Within MS-B86bl, tetragonal K₂GeI₆ (I4/m, No. 87) is found to have a V/N of 45.3 Å³ per atom.
Within PET-MAD-S 1.6 (machine-learned potential), orthorhombic Au₉Li (Pmmm, No. 47) is found to have a V/N of 17.4 Å³ per atom.
monoclinic ZrWV₂C₄ (C2/m, No. 12) was studied in HSE03, where its V/N equals 10.1 Å³ per atom.
cubic Mo₃Au (Pm3̄n, No. 223) was studied in AM05, where its V/N equals 15.5 Å³ per atom.
trigonal Zr₃TaAl₂C₂ (P3̄m1, No. 164) was studied in PBEsol, where its V/N equals 16.2 Å³ per atom.
Within r2SCAN+D3(BJ), cubic Kr (Im3̄m, No. 229) (remark: doubtful: two programs disagree under rVV10) is found to have a V/N of 47.5 Å³ per atom.
rhombohedral Nb₃Mo₃SnGe (R3, No. 146) was studied in PET-OMAD-S (machine-learned potential), where its V/N equals 16.4 Å³ per atom.
tetragonal Mg₅Y (P4/mmm, No. 123) was studied in PET-MAD-S 1.6 (machine-learned potential), where its V/N equals 24.3 Å³ per atom.
Within PBEsol, monoclinic ordered Sc₂Te₀.₅Se₂.₅ (C2, No. 5) (ε_[100] = +3.6%, uniaxial) is found to have a V/N of 24.8 Å³ per atom.
Within r2SCAN+D3(BJ), CdI2-type SiS₂ is found to have a V/N of 18.1 Å³ per atom. Experiment gives SiS2 (I-42d) a volume of 21.34 Å³/atom (diffraction).
tetragonal ordered Cu₄Sn₀.₅Ge₀.₅ (P422, No. 89) (ε_[110] = +1%, uniaxial) was studied in PBEsol, where its V/N equals 14.0 Å³ per atom.
trigonal AgNi₈CuSn₂ (P3m1, No. 156) was studied in HISS, where its V/N equals 12.4 Å³ per atom.
Within PBEsol, double perovskite Sr₂AlNbO₆ is found to have a V/N of 11.7 Å³ per atom.
Within PBEsol, tetragonal Mo₂B is found to have a V/N of 11.9 Å³ per atom. When it is measured, the volume is 12.15 Å³/atom (diffraction).
Within rVV10, nevskite (BiSe) (P-3m1) is found to have a V/N of 31.1 Å³ per atom. When BiSe (Fm-3m) is measured, the volume is 26.87 Å³/atom (diffraction).
hexagonal CaAs (P6̄2m, No. 189) (ε_[0001] = +1%, uniaxial) was studied in r²SCAN, where its V/N equals 26.7 Å³ per atom. Measurements on unstrained CaAs (P-62m) find a volume of 26.39 Å³/atom (diffraction).
Within MACE-MPA-0 (machine-learned potential), Mn3NbAg8 (P3m1) (at 10 GPa) is found to have a V/N of 17.1 Å³ per atom.
hexagonal Zr₃PtPdNiAl₃ (P6̄, No. 174) was studied in r²SCAN, where its V/N equals 17.1 Å³ per atom.
Within GAM, tetragonal Ba₂RuZnN (P4/mmm, No. 123) is found to have a V/N of 26.9 Å³ per atom.
Within r²SCAN, tetragonal BaScGeF (P4/nmm, No. 129) is found to have a V/N of 25.3 Å³ per atom.
C4H5ClN2O4 (P21/c) was studied in HSE06+D3, where its V/N equals 10.2 Å³ per atom. Experiment gives it a volume of 10.63 Å³/atom (294 K, diffraction).
monoclinic Cd₃HgZn₆S₁₀ (Pm, No. 6) was studied in PBEsol, where its V/N equals 21.4 Å³ per atom.
hexagonal MgZrPd (P6̄2m, No. 189) was studied in MS0, where its V/N equals 18.9 Å³ per atom.
trigonal CoNi₃PbGe (P3m1, No. 156) was studied in MACE-MPA-0 (machine-learned potential), where its V/N equals 14.0 Å³ per atom.